According to AM05, paraelectric LiNbO3 has a volume per atom of 11 Å³/atom. In the lab, it shows a volume of 10.29 Å³/atom (diffraction).

At the HSE06@PBE level, a two-dimensional structure of Hf2Sn2TeS3Se4 (remark: doubtful) shows an electron affinity (EA) of 5.7 eV.